Computed values

Q: What does PET-OMat-S (machine-learned potential) give for AgMgInSe3 (Cm, #8)?
A: The compression modulus is 43 GPa.

Q: What does DFT (PBEsol) give for Hf2Ge (I4/mcm, #140) (+3% uniaxial strain along [100])?
A: The bulk resistivity at room temperature is 24.5 μΩ cm.
When unstrained Hf2Ge (I4/mcm) is measured, the resistivity is 40 μΩ cm (polycrystal, 293 K, four-probe).